Computed values

crystal, symmetry, theory, cell volume per atom [Å³ per atom], experiment
Nb₄Cu₂O₁₁, Cc, r2SCAN meta-GGA, 12.4, -
Ga₃Fe₂Mn₄, I4/mmm, r2SCAN meta-GGA, 13.6, -
Fe₄ScSi₂, Pnnm, r2SCAN meta-GGA, 13.2, -
In₂Dy₆C, Fm-3m, r2SCAN meta-GGA, 25.8, -
Ho₂CCl₂, P-3m1, rev-vdW-DF2, 21.3, -
TaZr₂Si₂, P4/mbm, r2SCAN meta-GGA, 17.6, -
Sr2GeO4, Pna21, HSE06 hybrid DFT, 15.0, -
Mo₂CeO₈, P-3m1, r2SCAN+D4, 15.5, -
As, R-3m, r2SCAN meta-GGA, 28.4, As (Cmce): volume = 22.43 Å³/atom (diffraction)
Gd₂BaSe₄, Pnma, r2SCAN meta-GGA, 29.8, -
Ga₃In₂P₃S₃, Pmm2, HSE06 hybrid DFT, 23.4, -
CuBiO₂, P2₁/m, vdW-DF3-opt2, 16.3, -
Sn₅Pd₃Sr₂, Ibam, r2SCAN meta-GGA, 24.2, -
CaAu2S2, I41/amd, HSE06 hybrid DFT, 22.7, -
Os₃TaSc₂, Cmmm, r2SCAN meta-GGA, 16.2, -
BiAlCdTe, Pca2₁, r2SCAN+rVV10, 33.0, -
Co₇Ge, Pmm2, r2SCAN meta-GGA, 11.0, -
PbNa₄O₄, P-1, r2SCAN meta-GGA, 15.4, -
Zn₂Cd₃TeSe₄, Imm2, r2SCAN+rVV10, 26.8, -
Pd₃K₂Se₄, Fddd, r2SCAN+rVV10, 24.8, -
AlMn₂, I4/mmm, r2SCAN meta-GGA, 13.5, -
SrSbO₂Cl, Cmcm, rev-vdW-DF2, 18.8, -
AgZrF6, P-1, r2SCAN meta-GGA, 15.5, -
Mn₂ThGe₂, I4/mmm, r2SCAN meta-GGA, 18.9, -
EuYSi4N7, P63mc, r2SCAN meta-GGA, 11.8, -
ZrY, Pbcm, r2SCAN meta-GGA, 28.5, -
SnHfSc, P4/nmm, GGA-PBEsol, 22.6, -
Bi₅Sr₈As, I-4, GGA-PBEsol, 34.9, -
In₂SiO₅, C2/c, HSE06 hybrid DFT, 12.5, -
SnGe2As3, C2/m, r2SCAN+rVV10, 25.1, -
GaBa₃Ge₃, Imm2, r2SCAN meta-GGA, 30.8, -
PrAgZn, Imm2, r2SCAN meta-GGA, 22.6, -